First-principles data

Ti7Rh in Immm, (100) surface, 7.7 Å film / vdW-DF3-opt2 / theoretical E_gap 0.0 eV
Hf2TaNi in P4/mmm / HSE06 / theoretical E_gap 0.0 eV
orthorhombic inverse perovskite Sr3SiO(001), 14.1 Å film / mBEEF / theoretical E_gap 0.3 eV [experimental value: Sr3SiO (Pnma): optical gap = 0.84 eV (from a Tauc plot for a direct gap, at room temperature, by diffuse reflectance, on a pressed powder)]
HfZn3AlGa2 in C2/m / HSEsol / theoretical E_gap 0.0 eV
MgPd2As, (001) film, about 8 Å thick (on the ordered crystal's own axes), with Zn for the outermost Mg / HSE06 / theoretical E_gap 0.0 eV
ordered Rb2S0.5Te0.5 in R-3m / DD-RSH-CAM / theoretical E_gap 3.6 eV
YCu2P2 in P4/nmm / MS0 / theoretical E_gap 0.0 eV
Ta4NbC4(001) in I4/m, 8.9 Å film / r2SCAN+SOC / theoretical E_gap 0.0 eV
Ta2MoO6 in P42/mnm, (001) surface, 8.5 Å film / r2SCAN+rVV10 / theoretical E_gap 0.0 eV
Sc3BiS6(010) in P21/m, 3.8 Å film / HSE06 / theoretical E_gap 3.1 eV
NaLi2AgIn2Ga2S8 in C2 / HSE06 / theoretical E_gap 3.0 eV
ordered Sn0.5Ge0.5S0.75Se1.25 in Pm, ultrathin sheet, 2 layers / HSE06+D3 / theoretical E_gap 1.1 eV
MnBSi in P21/m, (010) surface, 4.3 Å film / PBEsol+SOC / theoretical E_gap 0.0 eV
ordered Hg0.5Zn0.5S, (100)-oriented slab, about 10 Å thick (on the ordered crystal's own axes), with Te for the outermost S / r2SCAN-L / theoretical E_gap 1.5 eV
ordered Hf2.5Zr0.5Ir2Cu in C2/m / PBEsol (remark: doubtful: it relaxed to a cell whose proportions differ from the given one's by over 8%) / theoretical E_gap 0.0 eV
HfMoWO9 in P4mm / HISS / theoretical E_gap 0.0 eV